First-principles data

crystal & space group & case & functional & result & measured \\
\hline
half-Heusler TiIrAs & F-43m & - & HSE12s & theoretical smallest direct gap 1.676 eV; hole mass (harmonic mean over directions) 0.406 m_e & - \\
Ag$_{3}$NbS$_{2}$TeSe & Cm & -2% biaxial strain in the (001) plane & r2SCAN+D3(BJ)-ATM & theoretical smallest direct gap 1.836 eV & - \\
Sc$_{2}$ZnO$_{4}$ & R3m & at 8 GPa & RS-DDH & theoretical smallest direct gap 5.565 eV & - \\
CdHgZn$_{4}$S$_{6}$ & P3m1 & - & DFT-HSE06 & theoretical smallest direct gap 1.810 eV & - \\
GaAl$_{2}$N$_{3}$ & P3m1 & +1% biaxial strain in the (0001) plane & DD-r2SCANH & theoretical smallest direct gap 4.929 eV & GaAl2N3 (alloy, P63mc): band gap = 4.87 eV (film, optical transmittance and reflectance) \\
CaMgSe$_{2}$ & R3m & - & HSE12s & theoretical smallest direct gap 3.438 eV & - \\
LiVOsPb & F-43m & - & MS-PBEl & theoretical smallest direct gap 0.872 eV & - \\
Mg2CdZnTe4 & Pmm2 & - & DFT-HSE06 & theoretical smallest direct gap 2.381 eV & - \\